DFT results

| Crystal | Space group | System | Method | Remark | Result | measured |
|---|---|---|---|---|---|---|
| SnPbSeTe | P4/mmm, tetragonal | - | DFT-PBEsol | - | lattice parameter along the a axis 4.383 Å; cell parameter along the c axis 6.232 Å; density 7.385 g/cm^3; mean nearest-neighbor separation 3.100 Å; minimum first-shell distance around Pb 3.100 Å; maximum distance from Pb to its first-shell neighbors 3.116 Å | - |
| NaLiAu$_{2}$ | P4/mmm, tetragonal | at 2 GPa | PBEsol+D3(BJ) | - | DOS near E$_{F}$ (about ±0.2 eV) 0.270 states/eV per atom | - |
| HfWO$_{4}$ | Pc, monoclinic | biaxially strained by -0.5% in the (001) plane | MACE-MPA-0 (machine-learned potential) | - | atomic volume 11.7 A^3/atom | - |
| 1T-PdTe$_{2}$ | - | biaxially strained by -3% in the (0001) plane | DFT-PBE | without LO-TO splitting | highest phonon wavenumber at q = 0 (without LO–TO splitting) 185 1/cm | - |
| PbGeSe$_{3}$ | R3m, rhombohedral | - | rev-vdW-DF2 | - | atomic volume 24.7 A^3/atom | - |
| CuAu-type MgIn | - | - | AM05 | - | atomic volume 22.7 A^3/atom | volume = 23.03 Å³/atom (diffraction) |
| CsKH6HfO6 | R3 | - | SevenNet-0 (machine-learned potential) | without LO-TO splitting | highest phonon wavenumber at q = 0 (without LO–TO splitting) 3413 1/cm | - |
| WMo$_{3}$C$_{4}$ | P6$_{3}$/mmc, hexagonal | +2.4% (0001) biaxial strain, out-of-plane dimension fixed | PET-OMAD-S (machine-learned potential) | - | strain energy 26.63 meV/atom; mean biaxial stress (tension positive) 16.44 GPa | - |